Simulation summary

Formula  Space group  experiment  Method  Remark  Result
Sc3Zr2N4  R-3m  -  r2SCAN meta-GGA  -  G 91 GPa; modulus of elasticity in tension 232 GPa
CoAl2O4 spinel  -  highest zone-centre phonon = 755 cm⁻¹ (single crystal, Raman)  r2SCAN+U  without LO-TO splitting  highest optical phonon frequency at Γ 785 1/cm
Cu2CdGeTe2Se2  C2  -  r2SCAN meta-GGA  -  volume per atom 25.8 Å^3/atom
Bi4O4Se3  Amm2  -  r2SCAN meta-GGA  -  magnetic moment per atom 0.00 μB per atom